| compound | symmetry | case | functional | result | measured |
|---|---|---|---|---|---|
| HfZrSi2O8 | I-4m2 | - | PBE | average volume per atom 11 Å³ per atom | - |
| Nowotny–Juza lithium zinc phosphide | - | pressure: 4 GPa | r2SCAN | average volume per atom 15 Å³ per atom | LiZnP (F-43m) at ambient pressure: volume 16.08 Å³/atom (diffraction) |
| C2 Si1 Ti1 | P$\bar{4}$m2, #115 | in the unit cell of GeSiC$_{2}$ | PBEsol | mean NN distance 1.906 Å; mean distance between the titanium site and the 4 closest atoms 1.986 Å | - |
| rock-salt SrTe | Fm-3m | - | PBEsol | electron effective mass 0.33 m₀ | - |
| TiVC | R3m | - | r2SCAN | ΔH$_{f}$ -0.6 eV per atom | - |
| LaSCl | P4/nmm | - | vdW-DF-cx | calculated E$_{g}$ 2.7 eV | - |
| body-centered cubic lithium | - | - | optB88-vdW | calculated E$_{g}$ 0.0 eV | band gap 0 eV (bcc, a metal, no gap) |
| Al2 As2 In1 Sb1 | I$\bar{4}$m2, #119 | - | PET-OMat-S+D3(BJ) (machine-learned potential) | average volume per atom 27 Å³ per atom | - |
| C1 Hf1 N1 Ta1 | P3m1, #156 | - | r2SCAN | ab-plane electron-phonon resistivity at 300 K 38.62 uOhm cm; phonon-induced electrical resistivity in the c direction at 300 K 19.27 uOhm cm; electron-phonon mass enhancement parameter λ 0.408; electronic mean free path at T = 300 K 10.22 nm | - |
| In4P3As | I-42m | - | LDA | harmonic mean of the directional hole effective masses 0.073 m₀; G$_{Hill}$ 32.97 GPa; Young's modulus E in the Hill approximation 85.32 GPa; C11 97.47 GPa; C12 54.72 GPa | - |
| GaBAs2 | R3m | +2.4% biaxial strain in the (0001) plane | PBEsol | average volume per atom 19 Å³ per atom | - |
| C1 Mo2 Si1 | P$\bar{6}$m2, #187 | - | PBEsol | bulk resistivity at room temperature 21 uOhm cm | - |